Calculated properties

DFT (r2SCAN) predicts that Ge replacing Si (5-fold site) in orthorhombic Sr2Au4ZnSi3 in C222, No. 21 (1/9 substitution) has a lattice parameter a of 6.252 Å, a cell length b of 6.284 Å, a unit-cell edge length c of 10.30 Å, a doped-site bond distance d_avg, averaged over the 5 nearest neighbours of 2.681 Å and a lattice volume change on a per-atom basis of 0.697 %.
DFT (r2SCAN) gives Pd substituting for Te in TeO3 in R-3c (1 in 8) a calculated widest DOS gap near the Fermi level E_F of 1.298 eV and a calculated HOMO-LUMO gap of 0.000 eV. In the lab, undoped TeO3 (VF3-type rhombohedral (phase I, beta-TeO3), R-3c) shows a band gap of 3.25 eV (powder).
HSE06+D3 gives a two-dimensional structure of rhombohedral SbSeCl in R-3m, No. 166 (number of layers: 3) a m_e* of 0.20 m_e.
MS0 gives the (110) surface of tetragonal Sc4RhGa3 in P4/mmm, No. 123 (11.6 Å thin film) a calculated band gap E_g of 0.00 eV.
DFT (r2SCAN) gives neutral antisite In on the Sb sublattice (next to 3 Ga and 1 In) in rhombohedral InGa3AsSb3 in R3m, No. 160 (vs. pure elements, 32 atoms/cell) an E_f of 1.39 eV.
DFT (r2SCAN) gives S replacing P (site 2 of 2) in orthorhombic La4P3F in Cmmm, No. 65 (1/12 substitution) (remark: doubtful: the cell may not be fully relaxed) a lattice parameter a of 8.344 Å, a cell length b of 11.74 Å, a unit-cell edge length c of 4.193 Å, a doped-site bond distance d_avg, averaged over the 6 nearest neighbours of 2.964 Å and a lattice volume change on a per-atom basis of -0.672 %.
BEEF-vdW predicts that the (001) surface of orthorhombic YZn3 in Pnma, No. 62 (14.9 Å thin film) has a calculated band gap E_g of 0.00 eV.
hybrid DFT (HSE06) gives the (110) surface of cubic KVCl6 in F-43m, No. 216 (17.0 Å thin film) a surface formation energy of 0.02 J/m^2.
r2SCAN+SOC gives the (100) surface of orthorhombic Ni2AgSn in Ama2, No. 40 (6.6 Å thin film) (remark: doubtful: it includes the strain energy of another functional's geometry) a surface formation energy of 1.01 J/m^2.
MACE-MPA-0 (machine-learned potential) gives Ag2Nb3Se6Te in Amm2 (remark: without LO-TO splitting) a highest Γ-point phonon frequency of 298 cm^-1.
hybrid DFT (HSE06) predicts that a neutral C-on-Al antisite (next to 6 Al and 6 Hf) in Hf3NbAl2C2 in P3m1 (32-atom cell, from the pure elements) (remark: doubtful: it includes the strain energy of another functional's geometry) has an E_f of 3.79 eV.
DFT (LDA) predicts that the (100) surface of tetragonal CsCuBr3 in I4/mmm, No. 139 (7.3 Å thin film) has an ionization potential of 6.32 eV.